First-principles data

## CHf₂N₂Zr (space group P3̄m1), [0001] axis strained uniaxially by +2%
PET-OMat-S (machine-learned potential) results
average volume per atom: 12.2 Å^3/atom

## AsCoPPt (space group Pmm2)
DFT (PBEsol) results
calculated E_gap: 0.00 eV

## F₂HfI₂ (space group Cmmm)
PBE+D3(BJ) results
mass per unit volume: 5.051 g/cc
average nearest-neighbour interatomic distance: 2.334 angstrom
a-axis lattice constant: 4.142 angstrom
b lattice parameter: 18.04 angstrom
unit-cell parameter c: 4.138 angstrom
d_avg (I site to first-shell neighbours): 2.730 angstrom

## chromium phosphide (CrP) (space group P6₃/mmc)
DFT (PBE) results
density of states within about 0.2 eV of the Fermi energy: 0.602 states/eV per atom
mean Fermi velocity ⟨vF⟩: 3.536 10⁵ m/s

## ordered Sn₀.₅Si₀.₅O₂ (space group P2₁/c)
DFT (r2SCAN) results
remark: doubtful
reciprocal of the direction-averaged inverse hole effective mass: 1.875 mₑ

## GePd₃Si₂Ti₃ (space group P6̄2m), (0001)-plane biaxial strain: -2.4%
DFT (PBE) results
density of states within about 0.2 eV of the Fermi energy: 0.583 states/eV per atom
E_strain: 13.34 meV/atom
average in-plane stress (tensile positive): -6.054 GPa

## L10 MnPt, (001)-plane biaxial strain: +1%
DFT (PBE) results
net magnetization: 0.00 Bohr magnetons per atom

## tetragonal rutile O₂Sn, (001)-plane biaxial strain: +2%
DFT (PBE) results
average volume per atom: 13.2 Å^3/atom
lab value: unstrained O2Sn (P42/mnm): volume = 11.92 Å³/atom (diffraction)